crystal & space group & system & theory & result & measured \\
\hline
Rb2Zn3O4 & C2/c & - & r2SCAN & lattice parameter a 15.21 Å; b 6.492 Å; c-axis length 5.737 Å & - \\
InGa$_7$N$_8$ & Pm & magnesium-on-gallium substitution (site 2 of 7), site fraction 1/14 & r2SCAN & lattice parameter a 5.608 Å; b 3.226 Å; c-axis length 10.56 Å; average nearest-neighbor distance at the 4-coordinate dopant site 2.042 Å; volume change per atom 0.631 % & - \\
BaTiO$_3$ & C222$_1$ & cobalt-on-titanium substitution (site 1 of 2), site fraction 1/6 & r2SCAN & lattice parameter a 5.720 Å; b 9.908 Å; c-axis length 13.93 Å; average nearest-neighbor distance at the 6-coordinate dopant site 1.989 Å; volume change per atom -1.168 % & - \\
CoNi$_3$Cu$_2$Al$_6$ & P4mm & gold-on-nickel substitution (site 2 of 3), dopant: Au, 16.7% & r2SCAN & lattice parameter a 2.886 Å; c-axis length 17.92 Å; average nearest-neighbor distance at the 8-coordinate dopant site 2.631 Å; volume change per atom 3.113 % & - \\
Sb3Se4 & R-3m & - & r2SCAN+D3(BJ) & lattice parameter a 4.199 Å; c-axis length 37.17 Å; ρ$_{calc}$ 5.979 g cm⁻³; average nearest-neighbor distance ⟨d$_{NN}$⟩ 2.838 Å; average interlayer spacing 12.39 Å & - \\
MgYNiCu & F-43m & - & r2SCAN & lattice parameter a 6.528 Å; ρ$_{calc}$ 5.623 g cm⁻³; average nearest-neighbor distance ⟨d$_{NN}$⟩ 2.827 Å; minimum interatomic distance 2.827 Å & - \\
rutile-type NiF$_2$ & - & - & r2SCAN & lattice parameter a 4.649 Å; c-axis length 3.061 Å & a = 4.65 Å \\
Sn$_2$Si$_3$C$_2$Ge$_3$ & C2 & - & r2SCAN & lattice parameter a 11.39 Å; b 5.264 Å; c-axis length 8.234 Å & - \\
Hf$_3$Co$_2$Ni$_4$Si$_6$ & C2/m & - & r2SCAN & lattice parameter a 10.34 Å; b 3.714 Å; c-axis length 11.15 Å & - \\
NiBiAsO$_5$ & P$\bar{1}$ & - & HSE06 & lattice parameter a 5.263 Å; b 6.745 Å; c-axis length 6.869 Å & - \\
Sc$_2$NS & P6$_3$/mmc & - & r2SCAN & lattice parameter a 3.361 Å; c-axis length 11.73 Å; ρ$_{calc}$ 3.933 g cm⁻³; average nearest-neighbor distance ⟨d$_{NN}$⟩ 2.359 Å; minimum interatomic distance 2.274 Å & - \\
Sc$_2$Pd$_2$Pb & P4/mbm & - & r2SCAN & lattice parameter a 7.642 Å; c-axis length 3.340 Å & - \\
α-Pt$_2$Si & - & lead-on-platinum substitution, site fraction 1/16 & r2SCAN & lattice parameter a 3.970 Å; c-axis length 6.092 Å; average nearest-neighbor distance at the 10-coordinate dopant site 2.814 Å; volume change per atom 3.568 % & - \\
Ti$_3$Ni$_4$ & R$\bar{3}$ & scandium-on-nickel substitution (14-fold site), site fraction 1/16 & r2SCAN & lattice parameter a 11.21 Å; c-axis length 5.134 Å; average nearest-neighbor distance at the 14-coordinate dopant site 2.795 Å; volume change per atom 3.586 % & - \\
NiZrP2 & P4/nmm & B substituting for P (8-fold site), 1 in 16 & r2SCAN & lattice parameter a 3.566 Å; c-axis length 8.971 Å; average nearest-neighbor distance at the 8-coordinate dopant site 2.532 Å; volume change per atom -1.328 % & - \\
W$_3$S$_4$Te$_2$ & Cm & bismuth-on-tellurium substitution (site 1 of 2), site fraction 1/6 & r2SCAN+D3(BJ) & lattice parameter a 13.39 Å; b 3.268 Å; c-axis length 10.17 Å; average nearest-neighbor distance at the 3-coordinate dopant site 2.892 Å; volume change per atom 0.277 % & - \\
Zr$_5$InPb$_3$ & P6$_3$/mcm & tin-on-indium substitution, site fraction 1/4 & r2SCAN & lattice parameter a 8.917 Å; c-axis length 6.004 Å; average nearest-neighbor distance at the 8-coordinate dopant site 2.926 Å; volume change per atom 0.104 % & - \\
MgOsO$_4$ & Cmmm & - & r2SCAN & lattice parameter a 6.385 Å; b 6.496 Å; c-axis length 3.132 Å; ρ$_{calc}$ 7.120 g cm⁻³; average nearest-neighbor distance ⟨d$_{NN}$⟩ 1.896 Å; minimum interatomic distance 1.792 Å & - \\
CaLa2SnN & P2/m & Mn substituting for Sn, 1 in 6 & r2SCAN & lattice parameter a 4.947 Å; b 5.100 Å; c-axis length 5.108 Å; average nearest-neighbor distance at the 12-coordinate dopant site 3.548 Å; volume change per atom 0.335 % & - \\
Cd$_2$Hg$_8$S$_5$Se$_5$ & Cm & antimony-on-selenium substitution (site 2 of 5), dopant: Sb, 10% & r2SCAN & lattice parameter a 31.03 Å; b 4.262 Å; c-axis length 8.499 Å; average nearest-neighbor distance at the 4-coordinate dopant site 2.743 Å; volume change per atom 0.764 % & - \\
ZrTi$_2$SnS$_8$ & P2/m & - & r2SCAN+D3(BJ) & lattice parameter a 6.146 Å; b 3.545 Å; c-axis length 11.63 Å & - \\
Y$_5$BSe$_4$ & I4/m & indium-on-yttrium substitution (next to 2 B and 4 Se), site fraction 1/15 & r2SCAN & lattice parameter a 9.099 Å; c-axis length 5.653 Å; average nearest-neighbor distance at the 6-coordinate dopant site 2.915 Å; volume change per atom 0.614 % & - \\
GdB4 & P4/mbm & Ca substituting for Gd, 1 in 8 & PBEsol & lattice parameter a 7.093 Å; c-axis length 4.016 Å; average nearest-neighbor distance at the 18-coordinate dopant site 2.818 Å; volume change per atom 0.163 % & - \\
Rb$_3$NaW$_2$O$_8$ & P$\bar{3}$m1 & selenium-on-oxygen substitution (2-fold site), site fraction 1/24 & r2SCAN & lattice parameter a 6.165 Å; c-axis length 8.127 Å; avg. dopant–NN distance 2.325 Å; volume change per atom 3.411 % & - \\